DFT results

| Compound | Space group | System | measured | Theory | Result |
|---|---|---|---|---|---|
| HfMoWN3 | Imm2 | - | - | r²SCAN | lattice constant a 2.901 angstrom; unit-cell parameter b 3.906 angstrom; unit-cell edge length c 11.83 angstrom; ρ 12.40 g/cm^3; mean nearest-neighbor separation 2.001 angstrom; min. N–1NN distance 1.953 angstrom |
| InGa5P2Sb4 | P3m1 | P = 3 GPa | - | r²SCAN | lattice constant a 4.142 angstrom; unit-cell edge length c 20.71 angstrom; ρ 5.463 g/cm^3; mean nearest-neighbor separation 2.504 angstrom; min. In–1NN distance 2.698 angstrom; longest In–X distance (X = first-shell neighbor) 2.758 angstrom |
| C4H7BrINS2 | Cc | - | a = 15.687, b = 5.807, c = 12.675 Å (293 K, X-ray diffraction, on the paper's own axes) | HSE | lattice constant a 16.62 angstrom; unit-cell parameter b 6.019 angstrom; unit-cell edge length c 13.26 angstrom; ρ 2.109 g/cm^3; mean nearest-neighbor separation 1.392 angstrom; lattice angle β of the conventional cell 126.2 ° |
| La2PdAs2 | P63/mmc | +3% isotropic strain within the (0001) plane | - | r²SCAN | lattice constant a 4.531 angstrom; unit-cell edge length c 14.77 angstrom; ρ 6.754 g/cm^3; mean nearest-neighbor separation 2.933 angstrom; min. La–1NN distance 3.145 angstrom; longest La–X distance (X = first-shell neighbor) 3.261 angstrom |
| HfZr7 | Immm | - | - | r²SCAN | lattice constant a 3.137 angstrom; unit-cell parameter b 9.920 angstrom; unit-cell edge length c 11.87 angstrom; ρ 7.348 g/cm^3; mean nearest-neighbor separation 2.956 angstrom; min. Zr–1NN distance 2.911 angstrom |
| HfZrS3 | C2/m | - | - | r²SCAN | lattice constant a 6.258 angstrom; unit-cell parameter b 10.81 angstrom; unit-cell edge length c 6.314 angstrom; ρ 6.043 g/cm^3; mean nearest-neighbor separation 2.521 angstrom; lattice angle β of the conventional cell 109.7 ° |
| CuGaClBr3 | P1 | - | - | GGA-PBEsol | lattice constant a 5.654 angstrom; unit-cell parameter b 5.735 angstrom; unit-cell edge length c 6.525 angstrom; ρ 4.031 g/cm^3 |
| BaMg2Ag4 | I4/mmm | - | - | GGA-PBEsol | lattice constant a 7.254 angstrom; unit-cell edge length c 5.728 angstrom; ρ 6.804 g/cm^3; mean nearest-neighbor separation 2.862 angstrom |
| SrCaPdNiAs4 | P1 | +1% uniaxial strain along [100] | - | r²SCAN | lattice constant a 6.357 angstrom; unit-cell parameter b 6.266 angstrom; unit-cell edge length c 8.539 angstrom; ρ 5.989 g/cm^3; mean nearest-neighbor separation 2.611 angstrom; min. Ca–1NN distance 3.121 angstrom |
| Ir2Rh3Ag | P3m1 | +0.75% [0001] uniaxial strain | - | r²SCAN | lattice constant a 2.727 angstrom; unit-cell edge length c 13.58 angstrom; ρ 15.21 g/cm^3; mean nearest-neighbor separation 2.682 angstrom; min. Rh–1NN distance 2.665 angstrom; longest Rh–X distance (X = first-shell neighbor) 2.892 angstrom |
| Po | P3221 | - | Po (α-Po, Pm-3m): density 9320 kg/m³, or 9.32 g/cm³ (298 K) | GGA-PBEsol | lattice constant a 4.489 angstrom; unit-cell edge length c 6.200 angstrom; ρ 9.623 g/cm^3; mean nearest-neighbor separation 3.121 angstrom |
| Ta3NbRu3Co | Amm2 | - | - | r²SCAN | lattice constant a 3.074 angstrom; unit-cell parameter b 8.777 angstrom; unit-cell edge length c 9.137 angstrom; ρ 13.45 g/cm^3; mean nearest-neighbor separation 2.610 angstrom; min. Ta–1NN distance 2.495 angstrom |